* hexagonal Ba3SrNb2O9 in P6_3/mmc, #194, ε_biax = -1.5% in the (0001) plane: PET-OMat-S+D3(BJ) (machine-learned potential) volume 17 Å³ per atom [expt.: unstrained Ba3SrNb2O9 (P63/mmc): volume 16.33 Å³/atom (diffraction)]